First-principles data

crystal; symmetry; case; measured; method; remark; calculated band gap E_g [eV]
orthorhombic AlCr5; Cmmm, #65; -; -; PBEsol; doubtful; 0.00
ZrPd5In4; P4/mmm; (101) surface, 9.8 Å film; -; PBEsol; -; 0.00
tetragonal Co4Ga5Rh (110); P4/mmm, #123; 8.2 Å film; -; HSE06; -; 0.00
Pd3MnPtNi7; Pmm2; -; -; PBEsol+DMFT; -; 0.00
monoclinic ClSbSe; C2/m, #12; atomically thin sheet, 4 layers; -; HSE06+D3; -; 1.62
orthorhombic As2In3Sb (110); Cmc21, #36; 8.6 Å film; -; HSE06; -; 1.60
monoclinic gallium tantalate; C2/m, #12; -; GaTaO4 (P2/c): band gap = 4.61 eV (powder, diffuse reflectance); MS-PBEl; -; 4.03
Ta2Si; Pnma; -; Ta2Si (I4/mcm): band gap = 0 eV (metallic, no gap); r2SCAN; -; 0.00
Pd7CuP2; I4/mmm; (100) surface, 3.9 Å film; -; HSE06; -; 0.00
Y4AgAl3; P4/mmm; (110) surface, 7.5 Å film; -; HSE06; -; 0.00
rhombohedral PScSeZr (11-20); R3m, #160; 7.3 Å film; -; HSE06; -; 0.00
Pt5Ti; -; (100) slab, about 10 Å thick; -; vdW-DF-cx; -; 0.00
tetragonal CoIr3; I4/mmm, #139; -; -; mBEEF; -; 0.00
hexagonal AgPd5Sn3; P63/mcm, #193; -; -; HSE12s; -; 0.00
cubic HgTb; Pm-3m, #221; -; -; HSE06; -; 0.00
BeHg3Te4; I-42m; (100) surface, 15.7 Å film; -; HSE06; doubtful: the cells may differ in a second way, such as a distortion that only some of them made, so their differences needn't come from the stated change; 1.49